DFT results

At the optB88-vdW level, ZnAl2O4 spinel (Fd-3m) (-3% biaxial strain in the (110) plane) shows a cell volume per atom of 9.4 Å^3/atom. Measurements on unstrained ZnAl2O4 (Fd-3m) find a volume of 9.46 Å³/atom (diffraction). At the BEEF-vdW level, HgZn2SeTe2 (Imm2) shows a cell volume per atom of 30.6 Å^3/atom. At the HSE06 level, KCuS (#62) shows a cell volume per atom of 30.3 Å^3/atom. According to PBEsol, RhPt₂Zn₃ (#123) has a cell volume per atom of 13.6 Å^3/atom. At the PET-OMat-S (machine-learned potential) level, Ca2C3 (C2/m) shows a cell volume per atom of 14.8 Å^3/atom. At the PBEsol level, CaPbF6 (Fm-3m) (at 4 GPa) shows a cell volume per atom of 18.9 Å^3/atom. At the HSE06 level, MgPbSeS (#1) shows a cell volume per atom of 26.6 Å^3/atom. According to SCAN+rVV10, Ti6PdPt (Pm-3) has a cell volume per atom of 15.7 Å^3/atom. According to TM, Cs₂Al₂P₂S (#12) has a cell volume per atom of 27.0 Å^3/atom. According to SCAN+rVV10, ordered GaTe₀.₅S₀.₅ (#12) has a cell volume per atom of 26.8 Å^3/atom. At the r2SCAN level, Ag₂Sb (#225) shows a cell volume per atom of 23.3 Å^3/atom. At the vdW-DF3-opt2 level, AgIO₃ (#160) shows a cell volume per atom of 16.9 Å^3/atom. Measurements on AgIO3 (Pca21) find a volume of 15.94 Å³/atom (diffraction). According to PET-OMAD-S (machine-learned potential), WPt2Al (P4/mmm) has a cell volume per atom of 14.6 Å^3/atom. At the r2SCAN level, rock-salt InN (uniaxial [110] strain of -1.5%) shows a cell volume per atom of 12.5 Å^3/atom. When unstrained InN (P63mc) is measured, the volume is 15.39 Å³/atom (diffraction). At the r2SCAN level, SiO₂ (#5) (uniaxial [100] strain of +0.75%) shows a cell volume per atom of 17.1 Å^3/atom. When unstrained SiO2 (P3121) is measured, the volume is 12.62 Å³/atom (diffraction). According to HSEsol, NbMoVCrC2 (P4mm) has a cell volume per atom of 11.1 Å^3/atom. According to HSE06, ottemannite (Sn₂S₃) (#62) has a cell volume per atom of 25.3 Å^3/atom. Measurements on Sn2S3 (Pnma) find a volume of 23.34 Å³/atom (diffraction). At the PBEsol level, MgFe₂O₃ (#12) (at a pressure of 4.5 GPa) (remark: not the ground state) shows a cell volume per atom of 9.2 Å^3/atom. At the PET-OMat-S (machine-learned potential) level, CaGe₂Al₂ (#129) shows a cell volume per atom of 21.6 Å^3/atom. In experiments on CaGe2Al2 (P-3m1), the volume is 21.68 Å³/atom (293 K, diffraction). At the PET-OMat-S (machine-learned potential) level, In₃SbTe₂ (#71) (at a pressure of 1.5 GPa) shows a cell volume per atom of 29.4 Å^3/atom. At the PET-OMAD-S (machine-learned potential) level, CdPtAgAu5 (Immm) shows a cell volume per atom of 16.8 Å^3/atom. According to SevenNet-0 (machine-learned potential), NbCo₂Ti (#225) has a cell volume per atom of 13.9 Å^3/atom. According to r2SCAN, ordered Ba₀.₇₅Ca₀.₂₅ (#25) has a cell volume per atom of 59.1 Å^3/atom. At the optB88-vdW level, HfSeTe (#156) (at a pressure of 3 GPa) shows a cell volume per atom of 26.5 Å^3/atom. According to HSE06, Mo2C (R-3m) has a cell volume per atom of 12.1 Å^3/atom. At the HSE06 level, CuZnAs (#186) shows a cell volume per atom of 18.2 Å^3/atom. At the r2SCAN+D4 level, ordered K₁.₅Li₁.₅P (#166) shows a cell volume per atom of 26.4 Å^3/atom. According to HSE06, ordered CdS₀.₂₅Se₀.₂₅Te₀.₅ (#121) has a cell volume per atom of 31.1 Å^3/atom. According to PBEsol, InGaAl2P2Sb2 (P2) (-1.2% biaxial strain in the (001) plane) has a cell volume per atom of 25.3 Å^3/atom. At the PET-MAD-S 1.6 (machine-learned potential) level, VAu (#51) shows a cell volume per atom of 15.1 Å^3/atom. According to r2SCAN, La2Co2RhNi (C2/m) (remark: doubtful: it relaxed to a cell whose proportions differ from the given one's by over 8%) has a cell volume per atom of 17.3 Å^3/atom. At the PBEsol level, ScZn4Al (F-43m) shows a cell volume per atom of 15.6 Å^3/atom.